| Compound | Symmetry | Functional | Volume [Å^3/atom] | expt. |
|---|---|---|---|---|
| In2Ge2S5 | Pna21 | DFT (r2SCAN) | 26.4 | - |
| Cs2TiP4O13 | #2 | hybrid DFT (HSE06) | 16.5 | volume 15.60 Å³/atom (diffraction) |
| La2GaIrO6 | #14 | DFT (r2SCAN) | 12.3 | - |
| BaSc3S4 | #166 | DFT (r2SCAN) | 20.5 | - |
| GdAg7V8F48 | #12 | DFT (r2SCAN) | 15.3 | - |
| LiP3H2 | #9 | DFT (r2SCAN) | 16.6 | - |
| Mg9W12(OH)2S24Br16 | #5 | DFT (r2SCAN) | 22.3 | - |
| Rb2LiVO4 | #36 | DFT (r2SCAN) | 16.9 | volume 17.05 Å³/atom (diffraction) |
| NaOH | P21/m | r2SCAN+rVV10 | 9.7 | volume 10.98 Å³/atom (diffraction) |
| half-Heusler TiPtGe | - | r2SCAN+rVV10 | 17.4 | - |
| LaO(O3) | #54 | DFT (r2SCAN) | 14.3 | - |
| Mg3VS4 | R-3m | r2SCAN+rVV10 | 17.1 | - |
| LiLu2Te4 | #166 | DFT (r2SCAN) | 30.9 | - |
| Li2Mg5N4 | #121 | DFT (r2SCAN) | 11.2 | - |
| FeAl2SiN4 | Pmn21 | DFT (r2SCAN) | 10.4 | - |
| BeInAl2AsSe4 | #1 | DFT (r2SCAN) | 24.1 | - |
| Ba4SnO6 | #167 | HSEsol | 17.4 | - |
| PtSbAs | Pnma | DFT (r2SCAN) | 22.4 | - |
| BaLa22ThOTe47 | #1 | DFT (r2SCAN) | 32.8 | - |
| LaNi2Si2 | I4/mmm | DFT (r2SCAN) | 16.2 | - |
| LiPaO3 | C2221 | r2SCAN+rVV10 | 11.4 | - |
| CsCe6O12 | P-3m1 | DFT (r2SCAN) | 15.0 | - |
| LiMnO4 | C2/m | r2SCAN+rVV10 | 12.5 | LiMnO4 (Cmcm): volume 12.27 Å³/atom (diffraction) |
| GeSb2O6 | #149 | r2SCAN+rVV10 | 12.2 | - |